DFT results

Q: What does PBEsol give for ZnMoSc2 (P4/mmm, No. 123)?
A: The V/N is 17.8 A^3/atom.

Q: What does optPBE-vdW give for BiSbAs2 (R3m, No. 160) (uniaxially strained by +1% along [1-100])?
A: The V/N is 30.1 A^3/atom.

Task: estimate the PBEsol result for AlAuZr (P6_3mc, No. 186).
Answer: V/N 18.3 A^3/atom

Q: What does HSE06 give for AlGa2P2As (P-3m1, No. 164)?
A: The V/N is 17.2 A^3/atom.

Q: What does HSE06 give for Pt5Ta (C2/m, No. 12)?
A: The V/N is 15.4 A^3/atom.

Q: What does HSE06 give for Sr2PtAl (R3m)?
A: The V/N is 34.3 A^3/atom.

Q: What does r2SCAN give for Sn2VTa (I4mm, No. 107) (under 1 GPa pressure)?
A: The V/N is 20.6 A^3/atom.

Q: What does HSE06 give for InTa3 (P6_3/mmc, No. 194)?
A: The V/N is 18.8 A^3/atom.

Q: What does MACE-MPA-0 (machine-learned potential) give for GaIn3SbAs3 (R3m, No. 160)?
A: The V/N is 29.7 A^3/atom.

Q: What does HSE12s give for CrTa2Ti2 (P-1, No. 2)?
A: The V/N is 16.3 A^3/atom.

Q: What does r2SCAN give for Sc2SSe2 (Immm, No. 71) (under biaxial strain of -1.5% in the (001) plane)?
A: The V/N is 22.8 A^3/atom.

Q: What does LDA give for lead selenide (I4/mmm, No. 139)?
A: The V/N is 27.7 A^3/atom.
In experiments on PbSe (Fm-3m), the volume is 28.67 Å³/atom (298 K, diffraction).

Task: estimate the PBEsol result for RuLa2C (Immm, No. 71).
Answer: V/N 25.6 A^3/atom

Q: What does r2SCAN give for SnGa2Ag4Sr2Si (C2, No. 5)?
A: The V/N is 22.4 A^3/atom.

Q: What does PBEsol give for Cs2ScAlTe4 (C2)?
A: The V/N is 40.9 A^3/atom.

Task: estimate the HSE03+SOC result for Cr4TaTi (F-43m, No. 216) (under biaxial strain of +1% in the (110) plane).
Answer: V/N 13.3 A^3/atom

Task: estimate the r2SCAN result for PbRb2I4 (C2/m, No. 12).
Answer: V/N 46.1 A^3/atom

Task: estimate the PBEsol result for indium phosphide (P4_2/mnm, No. 136).
Answer: V/N 26.8 A^3/atom
Experiment gives InP (F-43m) a volume of 25.41 Å³/atom (diffraction).

Q: What does BLYP give for calcium nitride fluoride (R-3m, No. 166)?
A: The V/N is 16.3 A^3/atom.

Q: What does HSE12s give for In3AuPd2 (P-3m1, No. 164)?
A: The V/N is 18.2 A^3/atom.

Q: What does r2SCAN give for PtSr2O4 (Imma, No. 74)?
A: The V/N is 16.0 A^3/atom.

Task: estimate the HSE06 result for GaIrO4 (I4_1md, No. 109).
Answer: V/N 10.2 A^3/atom

Task: estimate the r2SCAN result for AlGa5P4Sb2 (Pmm2, No. 25).
Answer: V/N 22.9 A^3/atom

Task: estimate the r2SCAN+rVV10 result for AlGa4In2N7 (Imm2, No. 44).
Answer: V/N 12.2 A^3/atom